DFT results

Rb2LaBiTeS3 (Pm) / GGA-PBEsol / transverse sound velocity v_t of the polycrystalline aggregate: 1.979 km s⁻¹ / θ_D from the mean sound velocity: 207.7 K
Au6LiAgZn4 (I4/mmm) / HISS (remark: doubtful: it includes the strain energy of another functional's geometry) / energy of mixing ΔE_mix (reference states: Au3AgZn2 and Au3LiZn2, both in space group P4/mmm): -0.095 meV/atom
Sr3SbBr3 (Pm-3m) / PET-MAD-S 1.6 (machine-learned potential) / modulus of rigidity (Hill average): 20.67 GPa / E_VRH: 50.27 GPa / elastic stiffness constant C11: 72.36 GPa / elastic stiffness constant C12: 8.05 GPa / elastic stiffness constant C44: 15.26 GPa / isotropic Poisson ratio (VRH): 0.216
Bi2AsS (R-3m) / HSE / computed bandgap energy: 0.0 eV
Nb4Co3Ir (I4/mmm), -4.5% uniaxial strain along [110] / HSE / cell volume per atom: 14 Å3/atom
Cd2GeTe4 (I-4) / r2SCAN+rVV10 (remark: doubtful: it includes the strain energy of another functional's geometry) / E_form: -0.3 eV/atom
ordered AgIn0.5Ga0.5Te0.5Se1.5 (P1) / MACE-MPA-0 (machine-learned potential) / transverse sound velocity v_t of the polycrystalline aggregate: 1.559 km s⁻¹ / θ_D from the mean sound velocity: 170.2 K
Ti6O (P-31m), -1% biaxial strain in the (11-20) plane / GGA-PBEsol (remark: without LO-TO splitting) / highest phonon wavenumber at q = 0 (without LO–TO splitting): 529 cm⁻¹
Ba2CuO2Cl (R-3m) / HISS / Γ-point frequency of the computational cell's topmost phonon branch: 652.8 cm⁻¹
InSiS3 (P-31m) / PET-MAD-S 1.6+D3(BJ) (machine-learned potential) / modulus of rigidity (Hill average): 20.18 GPa / E_VRH: 51.19 GPa / elastic stiffness constant C11: 122.1 GPa / elastic stiffness constant C12: 38.57 GPa / elastic stiffness constant C13: 10.15 GPa / elastic stiffness constant C33: 36.60 GPa
ordered Ga0.5Al0.5N (Pmn2_1), -4.5% biaxial strain in the (001) plane / DD-RSH-CAM / computed bandgap energy: 5.1 eV
orthorhombic Ta3N5 / GGA-PBEsol / frequency of the lowest Γ-point optical mode (negative values denote imaginary frequencies): 84.33 cm⁻¹ / κ_l,avg (300 K): 13.27 W m⁻¹ K⁻¹ / mean κ_lat of the monoisotopic crystal at room temperature: 13.27 W m⁻¹ K⁻¹
Ba4PbTeSe4 (I4/m) / GGA-PBEsol / K_0: 40 GPa
HfIr7 (Fm-3m) / MACE-MPA-0 (machine-learned potential) / frequency of the lowest Γ-point optical mode (negative values denote imaginary frequencies): 73.11 cm⁻¹
TaRe3S4Se4 (P3m1) / rVV10 / elastic stiffness constant C13: 12.46 GPa / elastic stiffness constant C33: 61.95 GPa / elastic stiffness constant C44: 12.99 GPa / largest single-site spin moment (m_max): 0.330 μB / isotropic Poisson ratio (VRH): 0.367
BaCdOS (P63mc) / r²SCAN / cell volume per atom: 24 Å3/atom
BaC2 (C2/c), on the lattice of SrC2 / TASK / computed lowest direct band-gap energy E_dir: 2.290 eV
Zr2BTe (R-3m) / WC / cell volume per atom: 19 Å3/atom
Pd2AgZn (P-1) / GGA-PBEsol / cell volume per atom: 15 Å3/atom
Ti2Sn (P-62m) / LDA / cell volume per atom: 18 Å3/atom [lab value: Ti2Sn (P63/mmc): volume 17.81 Å³/atom (diffraction)]
MgZr3Ti2 (P4/mmm) / HSE / computed bandgap energy: 0.0 eV
ordered ZnGePSb0.5As0.5 (P1), +2.4% biaxial strain in the (001) plane / LDA / cell volume per atom: 22 Å3/atom
Sc3Al2GaN6 (P3m1) / HISS / computed bandgap energy: 4.8 eV
MnFe2Ga (Fm-3m), on the lattice of MnFe2Si / GGA-PBEsol / mean density of states in a window of roughly ±0.2 eV centred on E_F: 0.384 states/eV per atom / average band velocity magnitude at E_F: 1.650 10⁵ m/s / spin polarization P close to the Fermi level: 72.35 % / largest single-site spin moment (m_max): 2.171 μB